Calculated properties

## tetragonal ZnCdS$_{2}$ (I-42d)
r2SCAN+rVV10 results
calculated energy band gap: 2.0 eV

## trigonal Al$_{2}$SrGe$_{2}$ (P-3m1)
HSE06 results
calculated energy band gap: 0.0 eV

## tetragonal SnZnRb$_{2}$Se$_{4}$ (I-42m)
DD-r2SCANH with spin-orbit coupling results
calculated energy band gap: 3.3 eV

## rhombohedral HfCdN$_{2}$ (R-3m)
HSE06 results
calculated energy band gap: 2.8 eV

## zinc-blende CdTe (F-43m)
G0W0 with spin-orbit coupling results
calculated energy band gap: 1.6 eV
experiment: band gap = 1.5 eV (zinc blende)

## monoclinic NaBiCl$_{4}$ (sodium tetrachlorobismuthate) (P2$_{1}$/c)
r2SCAN results
calculated energy band gap: 2.9 eV

## triclinic W$_{2}$HgSmO$_{8}$ (P-1)
HSE06 results
remark: 4f levels left out
calculated energy band gap: 3.8 eV

## triclinic Cs$_{2}$RbBa$_{2}$W$_{2}$O$_{12}$As (P-1)
r2SCAN0 results
calculated energy band gap: 6.4 eV

## ZrTiN2 (P63/mmc)
HSE06 results
calculated energy band gap: 0.0 eV

## rhombohedral CoScB$_{2}$O$_{6}$ (R-3)
HSE06 results
calculated energy band gap: 4.1 eV

## tetragonal BiOCl (bismuth oxychloride) (P4/ncc)
HSE06 results
calculated energy band gap: 3.8 eV
experiment: BiOCl (matlockite, P4/nmm): band gap = 3.3 eV (indirect, approximate)

## rhombohedral BiCu$_{3}$La$_{3}$As$_{3}$ (R3c)
r2SCAN results
calculated energy band gap: 0.4 eV

## cubic Rb$_{2}$GeCl$_{6}$ (Fm-3m)
HSE06 results
calculated energy band gap: 3.3 eV

## monoclinic Ge$_{2}$SeS (P2$_{1}$/m)
r2SCAN+rVV10 results
calculated energy band gap: 1.2 eV
experiment: Ge2SeS (alloy, Pnma): band gap = 1.38 eV (polarised absorption and photoreflectance)

## rhombohedral Ir$_{2}$Ba$_{3}$O$_{9}$ (R-3c)
r2SCAN results
calculated energy band gap: 1.1 eV

## trigonal Mg$_{3}$AsP (P3m1)
HSE06 results
calculated energy band gap: 1.7 eV

## triclinic Be$_{3}$SiO$_{5}$ (P-1)
HSE06 results
calculated energy band gap: 7.6 eV

## MoFeSi (F-43m)
TASK results
calculated energy band gap: 0.0 eV

## VW6O12 (R3)
HSE06 results
calculated energy band gap: 1.2 eV

## orthorhombic CdCs$_{2}$GeS$_{4}$ (Pca2$_{1}$)
HSE06 results
calculated energy band gap: 3.2 eV

## trigonal Be$_{2}$MgP$_{2}$ (P-3m1)
HSE06 results
calculated energy band gap: 1.3 eV

## rhombohedral Ag$_{3}$YTe$_{3}$ (R3m)
G0W0 with spin-orbit coupling results
calculated energy band gap: 0.8 eV

## tetragonal Ti$_{4}$Al$_{3}$Cs$_{3}$SiO$_{16}$ (P-42m)
G0W0 with spin-orbit coupling results
calculated energy band gap: 7.2 eV

## orthorhombic SnHfO$_{4}$ (Cmmm)
HSE06 results
calculated energy band gap: 4.1 eV

## orthorhombic MoTiHfO$_{7}$ (Cmcm)
r2SCAN results
calculated energy band gap: 0.6 eV

## orthorhombic Ni$_{3}$K$_{6}$Sb$_{2}$P$_{4}$ (Cmcm)
DD-RSH-CAM with spin-orbit coupling results
calculated energy band gap: 1.5 eV

## trigonal InGeS (P3m1)
TASK results
calculated energy band gap: 1.3 eV

## Gd2W3O12 (P213)
HSE06 results
calculated energy band gap: 6.3 eV

## tetragonal SnZr$_{3}$O$_{8}$ (I-42m)
DD-r2SCANH with spin-orbit coupling results
calculated energy band gap: 6.2 eV

## orthorhombic W$_{2}$Er$_{2}$Cs$_{2}$SiO$_{12}$ (P2$_{1}$2$_{1}$2$_{1}$)
PBE0 results
remark: 4f levels left out
calculated energy band gap: 5.7 eV

## monoclinic GaAgOS (P2$_{1}$/c)
r2SCAN results
calculated energy band gap: 1.3 eV

## monoclinic TaLu$_{2}$CsO$_{6}$ (C2/m)
r2SCANh results
calculated energy band gap: 5.3 eV